Calculated properties

fluorite-type CoSi2 (Fm-3m) by BLYP => volume 13.4 A^3/atom; vs experiment: volume 12.87 Å³/atom (diffraction)
cubic hafnium(IV) nitride (I-43d) by r2SCAN meta-GGA => volume 10.7 A^3/atom; vs experiment: volume 10.75 Å³/atom (diffraction)
CsCl-type zirconium cobalt by DFT-LDA => volume 15.0 A^3/atom; vs experiment: volume 16.09 Å³/atom (diffraction)
gamma-silicon nitride by HSE06+D3 => volume 8.0 A^3/atom; vs experiment: Si3N4 (P63/m): volume 10.39 Å³/atom (200 K, diffraction)
α-thorium dicarbide (C2/c) by MS2 => volume 15.3 A^3/atom; vs experiment: volume 14.69 Å³/atom (diffraction)
ferroelectric lithium niobate by optB86b-vdW => volume 10.6 A^3/atom; vs experiment: volume 10.62 Å³/atom (300 K, diffraction)
Ba4Ga4SnSe12 (P-421c) by rVV10 => volume 30.0 A^3/atom; vs experiment: volume 28.69 Å³/atom (153 K, diffraction)
rock salt cesium hydride by PBE+D3 => volume 31.5 A^3/atom; vs experiment: volume 32.40 Å³/atom (diffraction)
beryllium hexaaluminate (P2_1/c) by vdW-DF2 => volume 9.2 A^3/atom
K2Se6Sn2Zn (P4/ncc) by GGA-PBEsol => volume 29.4 A^3/atom; vs experiment: volume 29.55 Å³/atom (293 K, diffraction)
wurtzite-stannite CdGeLi2S4 by r²SCAN+D4 => volume 21.0 A^3/atom; vs experiment: volume 21.10 Å³/atom (296 K, diffraction)
zinc aluminate spinel (Fd-3m) by BEEF-vdW => volume 9.8 A^3/atom; vs experiment: volume 9.44 Å³/atom (diffraction)
barium manganese fluoride (Cmc2_1) by rev-vdW-DF2 => volume 15.9 A^3/atom; vs experiment: volume 16.13 Å³/atom (296 K, diffraction)
CrSi (P213) by GGA-PBEsol => volume 11.8 A^3/atom; vs experiment: volume 12.33 Å³/atom (diffraction)
vanadium aluminum carbide MAX phase by SCAN => volume 11.7 A^3/atom
La3LuSe6 (Pnnm) by GGA-PBE => volume 27.6 A^3/atom; vs experiment: volume 26.68 Å³/atom (193 K, diffraction)
Ba2InSbSe5 (Cmc21) by vdW-DF3-opt2 => volume 29.8 A^3/atom; vs experiment: volume 29.56 Å³/atom (153 K, diffraction)
cesium metavanadate (Pbcm) by r²SCAN+rVV10 => volume 18.6 A^3/atom; vs experiment: volume 19.11 Å³/atom (diffraction)
Ag6Mo10O33 (P-1) by HSE06+D3 => volume 13.2 A^3/atom; vs experiment: volume 13.71 Å³/atom (diffraction)
BaIn2La2S7 (Pbam) by r²SCAN+D3 => volume 24.4 A^3/atom
potassium metasilicate (P2_1/c) by GGA-PBEsol => volume 16.6 A^3/atom; vs experiment: volume 16.80 Å³/atom (diffraction)
orthorhombic silicon diselenide by optB86b-vdW => volume 27.7 A^3/atom; vs experiment: volume 28.28 Å³/atom (diffraction)
antifluorite sodium sulphide (Fm-3m) by GGA-PBE => volume 23.6 A^3/atom; vs experiment: volume 23.39 Å³/atom (diffraction)
cubic perovskite calcium titanate by r²SCAN+D4 => volume 11.4 A^3/atom; vs experiment: CaTiO3 (Pnma): volume 11.17 Å³/atom (diffraction)